Simulation summary

AgAuBr2Cl2 (P-1) / r2SCAN+D3(BJ) / mass per unit volume: 5.696 g/cm^3 / mean nearest-neighbor separation: 2.427 Å / cell parameter a: 4.114 Å / b lattice parameter: 6.695 Å / lattice parameter c: 12.02 Å / mean nearest-neighbor distance dNN(Cl): 2.315 Å
alpha-tungstia (P4/nmm) / HSEsol / cell volume per atom: 14 Å3/atom; vs measured: volume = 13.83 Å³/atom (diffraction)
Zr2Zn2GaAl (P-6m2) / PET-OMAD-S (machine-learned potential) / ΔHf: -0.5 eV per atom
Cd2Mg3ZnSe6 (P1) / MACE-MPA-0 (machine-learned potential) / cell volume per atom: 27 Å3/atom
HgCd2Zn3Te6 (P3m1) / HISS+SOC / cell volume per atom: 32 Å3/atom
RbLuO2 (P6_3/mmc) / DFT-r2SCAN / cell parameter a: 3.409 Å / lattice parameter c: 12.97 Å / mass per unit volume: 7.438 g/cm^3 / mean nearest-neighbor separation: 2.425 Å; vs measured: RbLuO2 (R-3m): density = 7.6 g/cm³
caesium silver bismuth bromide double perovskite, +1% biaxial strain parallel to (001) / DFT-PBEsol / E_strain: 0.958 meV/atom / mean in-plane stress σ∥ (positive = tensile): 0.456 GPa
Ba2Ag6SnPb (Amm2) / r2SCAN+SOC (remark: doubtful: it includes the strain energy of another functional's geometry) / ΔHf: -0.3 eV per atom
In4NPAs2 (R3m) / GFN1-xTB (tight binding) / cell volume per atom: 24 Å3/atom
InGaPAs (P222_1) / AK13 / calculated smallest direct gap: 1.327 eV
FeAl (Pm-3m) / HSEsol / calculated electronic band gap: 0.0 eV; vs measured: band gap = 0 eV (metallic, no gap)
InAl2B2N5 (Imm2), [001] axis strained uniaxially by +1.5% / MACE-MPA-0+D3(BJ) (machine-learned potential) / lowest optical phonon frequency at Γ (imaginary shown as negative): 118.4 1/cm
V4Mn5Os (Cmmm) / DFT-r2SCAN (remark: doubtful) / ΔHf: -0.2 eV per atom
Ba2Ca2Au4As3P (Cm) / PET-MAD-S 1.6 (machine-learned potential) / cell volume per atom: 24 Å3/atom
chalcopyrite silver selenogallate (I-42d) / DFT-HSE06 / cell parameter a: 6.028 Å / lattice parameter c: 11.07 Å / mass per unit volume: 5.543 g/cm^3 / mean nearest-neighbor separation: 2.486 Å / distance from silver to the closest atom in its first coordination shell: 2.666 Å / d_max from Ag to its first coordination shell: 2.666 Å; vs measured: a = 5.985, c = 10.9 Å (chalcopyrite, 298 K), density = 5.84 g/cm³ (chalcopyrite, X-ray)
Si5GeP8 (Cc) / PET-MAD-S 1.6 (machine-learned potential) / ΔHf: 0.0 eV per atom
Sn4SiGe3 (Cm) / DFT-r2SCAN / mass per unit volume: 5.278 g/cm^3 / mean nearest-neighbor separation: 2.540 Å / cell parameter a: 16.03 Å / b lattice parameter: 4.294 Å / lattice parameter c: 7.436 Å / lattice parameter β (conventional cell): 117.6 °
TiNb2N (P4/nmm) / HSE12s / cell volume per atom: 14 Å3/atom
GeS2 (Pnnm) / DFT-r2SCAN / cell volume per atom: 22 Å3/atom; vs measured: GeS2 (I-42d): volume = 22.88 Å³/atom (diffraction)
Ti5In (P4/mmm) / DFT-PBEsol / calculated electronic band gap: 0.0 eV
TaPtAl (Imma) / HSEsol (remark: without LO-TO splitting) / maximum zone-center phonon frequency (no LO-TO splitting): 529 1/cm
PbB2GeO6 (R-3) / vdW-DF2 / electron effective mass: 0.52 m₀
KZrF5 (Immm), -1.5% biaxial strain parallel to (001) / DD-r2SCANH / calculated smallest direct gap: 12.78 eV
ferroelectric orthorhombic hafnium(IV) oxide, under uniaxial strain of -4.5% in the [001] direction, other dimensions fixed / DFT-r2SCAN / E_strain: 29.41 meV/atom / σ_uniaxial (tensile > 0): -18.04 GPa
In3GaP3As (Cm), (001) biaxial strain, ε∥ = +2.4%, ε⊥ = 0 / DFT-r2SCAN / lowest optical phonon frequency at Γ (imaginary shown as negative): 55.61 1/cm
Sc4PSe3 (Pm-3m) / DFT-r2SCAN / lowest optical phonon frequency at Γ (imaginary shown as negative): 81.31 1/cm
Pd3AgCu2 (P-3m1) / r2SCAN+D3(BJ) / density of electronic states g(E) within roughly 0.2 eV on either side of the Fermi level: 0.433 states/eV per atom
CdZnO2 (I41/amd) / SevenNet-0 (machine-learned potential) / cell volume per atom: 12 Å3/atom
Nb3Ge5As (C2) / HISS / density of electronic states g(E) within roughly 0.2 eV on either side of the Fermi level: 0.229 states/eV per atom
NbPt2 (Cmcm) / DFT-HSE06 / calculated electronic band gap: 0.0 eV
Ba2LiAuAs2 (P-6m2) / DFT-PBEsol / C33: 69.08 GPa / C44: 29.68 GPa / Poisson's ratio (Voigt–Reuss–Hill average): 0.236 / longitudinal wave speed cL in a polycrystal: 3.720 km s⁻¹ / polycrystalline shear wave velocity: 2.186 km s⁻¹ / θD from elastic constants: 242.5 K
InAl2P3 (P3m1), -0.5% biaxial strain parallel to (0001) / PET-MAD-S 1.6 (machine-learned potential) / E_strain: 0.585 meV/atom / mean in-plane stress σ∥ (positive = tensile): -0.834 GPa